First-principles data

K2Pt2Sn in Immm by r²SCAN+rVV10 → volume 26.1 Å³ per atom
Aurivillius-phase strontium bismuth tantalate in Cmc21, #36 by r²SCAN+rVV10 → volume 13.6 Å³ per atom; vs measured: volume = 13.63 Å³/atom (diffraction)
ilmenite-type potassium metaantimonate by r²SCAN → volume 15.4 Å³ per atom; vs measured: volume = 15.11 Å³/atom (diffraction)
monoclinic Ge5Te6 in C2/m, #12 by r²SCAN → volume 28.0 Å³ per atom